DFT results

1. As₂HgSr₂ (Cmc2₁): HSE06 computed band gap 0.70 eV
2. yttrium(III) nitride (P6₃/mmc), NM calculation: r2SCAN computed band gap 1.11 eV; vs measured: YN (Fm-3m): band gap 1.5 eV
3. KORb (R3̄m): HSE06 computed band gap 2.96 eV
4. zinc-blende cadmium monosulfide, start: r²SCAN: GW (G0W0 from r2SCAN) computed band gap 2.37 eV; vs measured: band gap 2.41 eV (cubic)
5. Li₂O₁₅Si₇ (Aem2): r2SCAN+rVV10 computed band gap 5.78 eV
6. CdHgSiTe₄ (Pc): GW (G0W0 from r2SCAN) computed band gap 1.92 eV
7. AuO₈Se₂Tl (C2/m): DD-r2SCANH with spin-orbit coupling computed band gap 3.00 eV
8. PdSSn (P2₁3): HSE06 computed band gap 0.35 eV
9. IInTe (Pmmn): r2SCAN+rVV10 computed band gap 0.35 eV
10. ordered Rb₀.₅Li₀.₅I (Pna2₁): DD-r2SCANH with spin-orbit coupling computed band gap 5.99 eV
11. BeK₂O₄Ti (P2₁): GW (G0W0 from r2SCAN) computed band gap 7.39 eV
12. tetragonal BiOBr (P4/nmm): HSE06 computed band gap 3.28 eV; vs measured: band gap 2.7 eV (matlockite, approximate value)
13. Au₃RbS₂ (P3̄m1): evGW0 computed band gap 2.77 eV
14. BaCuScTe₃ (Cmcm): HSE06 computed band gap 0.85 eV
15. LiReO₄·H₂O (P1̄): HSE06 computed band gap 5.74 eV
16. potassium vanadium trioxide (Pbcm): HSE06 computed band gap 4.65 eV; vs measured: band gap 3.1 eV (powder, 295 K, diffuse reflectance)
17. Na5Y4Si4O16F (I-4): HSE06 computed band gap 6.69 eV
18. ordered Sn₀.₅Ge₀.₅Cl₂ (Amm2): HSE06 computed band gap 1.69 eV
19. CaF₂₇Lu₆Rb₇ (R3): r2SCAN computed band gap 6.25 eV
20. Cd₄GeI₄ (I4̄): HSE06 computed band gap 1.89 eV
21. BiRuTe (P2₁/c), start: r²SCAN: GW (G0W0 from r2SCAN) computed band gap 0.67 eV
22. AsPS₄ (C222₁): HSE06+D3 computed band gap 2.76 eV
23. HSi₂ (R3̄m): HSE06+D3 computed band gap 1.90 eV
24. Y2RhAu (Fm-3m): PBE computed band gap 0.00 eV
25. Hg₂InMg₃ (Pmma): PBEsol computed band gap 0.00 eV
26. Ge₂K₂O₃ (R3̄m): HSE06 computed band gap 2.14 eV
27. OsRuSc₂ (Fm3̄m): r2SCAN computed band gap 0.00 eV
28. molybdic anhydride (P2₁): r2SCAN+D4 computed band gap 2.24 eV; vs measured: MoO3 (orthorhombic alpha-MoO3, Pnma): band gap 3.2 eV
29. PbS₂Sn (R3m): HSE06 computed band gap 0.25 eV; vs measured: PbS2Sn (Pnma): optical gap 1.05 eV
30. CsLuS₂ (P6₃/mmc): HSE06 computed band gap 3.13 eV
31. B₂O₆Tl₂Zr (R3̄m), start: r²SCAN: GW (G0W0 from r2SCAN) computed band gap 5.23 eV
32. AsBr₆K (R3̄): HSE06 computed band gap 0.87 eV